Computed values

r2SCANh run on monoclinic NiP2 [C2/c] finished: energy gap at the r²SCANh level = 1.12 eV [measured: optical gap 0.73 eV (298 K)]
r2SCANh run on alpha-Fe2O3 [R-3c] finished: energy gap at the r²SCANh level = 2.87 eV, difference between the direct and fundamental band gaps (r2SCANh) = 0.01 eV [measured: band gap 2.0 eV (hematite (corundum type), literature experiment)]
r2SCANh run on Li2FeTe2 [Ibam] finished: energy gap at the r²SCANh level = 1.76 eV, difference between the direct and fundamental band gaps (r2SCANh) = 0.05 eV
r2SCANh run on Y2FeMoO7 [Imma] finished: energy gap at the r²SCANh level = 1.28 eV, difference between the direct and fundamental band gaps (r2SCANh) = 0.20 eV